Computed values

Al7Ti in Fm-3m, interstitial H (H_i) | r2SCAN meta-GGA | H binding energy (one added atom): -0.68 eV | relaxation volume of one H interstitial: 4.1 Å³ | Δμ_tot of the cell upon incorporation of a single H atom: 0.00 μB
Mg5Ba5Li4K6H30 in P1 | r2SCAN meta-GGA | volumetric mass density: 2.63 g/cc | decomposition energy (negative if stable): 12 meV per atom | atomization energy per atom: 2.48 eV per atom
Sn2NaSb2 in R3m | r²SCAN+rVV10 | computed VBM–CBM gap: 0.00 eV
LiVO4H2 in C2/c | the RPA on parting layers (on PBEsol's orbitals, with r²SCAN+rVV10's spacing and relaxation) | E_exf (RPA): 37.3 meV Å⁻²
(10-10)-oriented PtLuP surface in P-6m2 | r2SCAN meta-GGA | E_surf: 1.63 J m-2
famatinite Ga3InAs4, interstitial H (H_i) | the study of a defect (r²SCAN+rVV10, against HSE06's band edges) | mid-gap defect formation energy in the most favourable chemical-potential limit: 1.96 eV
MoO(SO4) in P4/n | r2SCAN meta-GGA | maximum on-site magnetic moment: 1.25 μB | saturation magnetisation μ_0M_s: 0.00 T | energy advantage of parallel spin alignment over the best alternative arrangement: -7 meV per magnetic atom
CaBa3NaB3N6 in R-3m | PBEsol ΔSCF, scaled to measurement | est. first 4f-to-5d transition energy of Ce(III) in absorption: 2.31 eV
ScHfOs2 in Fm-3m, (310) surface | r2SCAN meta-GGA | E_surf: 2.82 J m-2
(210)-oriented SnIn2MgN4 surface in Pmn21 | r²SCAN+rVV10 | E_surf: 1.77 J m-2
Zn3Be4PdNi5 in I4mm | r2SCAN meta-GGA | formation energy: -0.36 eV per atom
Sn5Ca2Te8 in P4/mmm | r2SCAN meta-GGA | rigidity modulus: 15 GPa | modulus of elasticity in tension: 39 GPa
(100)-oriented TiCaF5 surface in C2/c | r²SCAN+U+rVV10 | E_surf: 0.62 J m-2
(10-10)-oriented Sn6Ag9Pt2Li7 surface in P3m1 | RPBE | H adsorption energy (RPBE): -0.37 eV | S adsorption energy (RPBE): -1.66 eV | RPBE adsorption energy difference E_ads(H) − E_ads(S): 1.28 eV
(11-23)-oriented TlSbO3 surface in R3m | r²SCAN+rVV10 | E_surf: 1.02 J m-2
Cu3RbO4 in P4/mmm | r²SCAN+U+rVV10 | K_0: 60 GPa
Na2BH4Cl in P4/nbm | r²SCAN+rVV10 | rigidity modulus: 16 GPa | modulus of elasticity in tension: 40 GPa
Pt4Si in I41/amd | r2SCAN meta-GGA | magnetization M: 0.00 μ_B/atom
Sc8Gd7BaO15F in Cm | r2SCAN meta-GGA (remark: the magnetic order is undecided) | maximum on-site magnetic moment: 6.87 μB | saturation magnetisation μ_0M_s: 0.14 T | energy advantage of parallel spin alignment over the best alternative arrangement: -5 meV per magnetic atom
Ba3CoC3N3 in P63/m | r2SCAN meta-GGA | formation energy: -0.73 eV per atom
Cs2Sb2TeS3 in P-1 | r²SCAN+rVV10 | formation energy: -0.82 eV per atom
(11-20)-oriented Ga6In7Cu14TlO28 surface in P-3 | r2SCAN meta-GGA | E_surf: 0.75 J m-2
BaK2O2 in P-3m1 | r²SCAN+rVV10 | cell volume per atom: 20.8 Å³/atom
Nb3Si2Se4S2F6 in P3 | optB86b-vdW | E_exf: 13.3 meV Å⁻²
Ga6La4O15 in Ima2, vacancy on the O sublattice (V_O) | the study of a defect in HSE06 (with r²SCAN's lattice and size correction) | depth of the deepest anion vacancy level from the nearest band edge (HSE06): 0.93 eV | donor ionisation energy E_C − E_D calculated with HSE06: 0.93 eV
NiV2O6 in C2/m | r²SCAN+U+rVV10 | maximum on-site magnetic moment: 1.68 μB | saturation magnetisation μ_0M_s: 0.00 T | energy advantage of parallel spin alignment over the best alternative arrangement: -1 meV per magnetic atom
m-lanthanum niobate | r2SCAN meta-GGA | electronic dielectric permittivity ε_el (r2SCAN meta-GGA): 4.41
Li3SbSe4 in Pna21 | r²SCAN+rVV10 | volumetric mass density: 3.86 g/cc | decomposition energy (negative if stable): 38 meV per atom | atomization energy per atom: 3.16 eV per atom
V2Cr2AlLiO8 in C2221 | r²SCAN+U | cell volume per atom: 10.0 Å³/atom
SrMgMo6S8 in P1 | HSE06 hybrid DFT | computed minimum vertical gap between the valence and conduction bands: 2.11 eV | computed E_g (with SOC): 2.06 eV
K3VS4 (potassium tetrathiovanadate) in Pnma | r²SCAN+rVV10 | cell volume per atom: 26.9 Å³/atom [experiment: volume 27.56 Å³/atom (diffraction)]
In2AlB3O9 in P-3c1, neutral vacancy on the O sublattice (V_O), O-rich | HSE06 hybrid DFT | E_form: 5.61 eV